Task: estimate the r²SCAN result for ordered Hf$_{0.75}$Zr$_{0.25}$O$_2$ (space group Amm2) ((100)-plane biaxial strain: +1.6%).
Answer: a 3.529 Å, lattice constant b 7.253 Å, cell length c 10.54 Å, mass density 9.291 g/cm^3, mean nearest-neighbour distance 2.049 Å and smallest first-neighbour distance of hafnium 2.035 Å

Q: What does r²SCAN give for PbNiTh (space group P-62m)?
A: The mass density is 12.15 g/cm^3, the mean nearest-neighbour distance is 2.848 Å, the a is 7.384 Å, the cell length c is 4.324 Å and the ⟨d$_{NN}$⟩ (Ni site, 9-fold coordination) is 2.976 Å.

Task: estimate the PBEsol result for MgCd2SnS4 (space group P3m1).
Answer: average volume per atom 26.0 Å³/atom

Q: What does PBE give for a sheet of Sn2SeS3 (+3% biaxial strain in its plane)?
A: The CBM depth below vacuum is 5.42 eV.

Q: What does LDA give for B11 CuTi (at 4 GPa)?
A: The mean density of states in a window of roughly ±0.2 eV centred on E$_F$ is 0.585 states/eV per atom and the average band velocity magnitude at E$_F$ is 3.952 10⁵ m/s.

Task: estimate the r²SCAN+rVV10 result for ordered PbS$_{0.5}$Se$_{0.5}$ (space group P4/nmm).
Answer: hole effective mass m$_h$* harmonically averaged over directions 0.135 m0

Q: What does PBEsol give for NbLi$_4$O$_4$ (space group I4/m) ([100] axis strained uniaxially by -3%)?
A: The average volume per atom is 10.5 Å³/atom.

Q: What does PBEsol give for CuAu-ordered GaP$_{0.5}$As$_{0.5}$ (space group P-4m2) (remark: doubtful)?
A: The mean clamped-ion dielectric constant is 12.17 and the n$_{avg}$ (long-wavelength limit, mean over directions) is 3.489.

Task: estimate the rev-vdW-DF2 result for Al$_3$B$_5$N$_8$ (space group Pmm2).
Answer: a 2.706 Å, lattice constant b 6.296 Å, cell length c 9.707 Å, mass density 2.481 g/cm^3, mean nearest-neighbour distance 1.527 Å and smallest first-neighbour distance of nitrogen 1.388 Å

Task: estimate the MACE-MPA-0 (machine-learned potential) result for B1 ScS ((001)-plane biaxial strain: +2%).
Answer: average volume per atom 18.3 Å³/atom
In experiments on unstrained ScS (Fm-3m), the volume is 17.23 Å³/atom (diffraction).

Task: estimate the PBEsol result for AlCoTi$_4$N$_2$ (space group P-6m2) ([0001] axis strained uniaxially by +3%).
Answer: average volume per atom 12.3 Å³/atom

Q: What does PBE give for Zr$_2$SrBa$_3$O$_8$ (space group Amm2) ([001] axis strained uniaxially by +1.5%)?
A: The average volume per atom is 17.3 Å³/atom.

Q: What does PBE0@PBE give for defect chalcopyrite Ga$_2$HgSe$_4$ ((001)-plane biaxial strain: -2%)?
A: The calculated direct gap E$_g$,dir is 2.474 eV.
In the lab, unstrained Ga2HgSe4 (thiogallate, I-4) shows a smallest direct gap of 1.95 eV (300 K, optical).

Task: estimate the HSE06@PBE result for W2S3Se (space group P3m1).
Answer: calculated direct gap E$_g$,dir 1.904 eV

Q: What does PBEsol give for Al$_2$CuCo$_2$Ir (space group P-4m2) (remark: not the ground state; doubtful)?
A: The mean density of states in a window of roughly ±0.2 eV centred on E$_F$ is 0.966 states/eV per atom.

Task: estimate the MACE-MPA-0 (machine-learned potential) result for NbLaO$_4$ (space group Cmmm).
Answer: ΔH$_f$ -3.03 eV atom⁻¹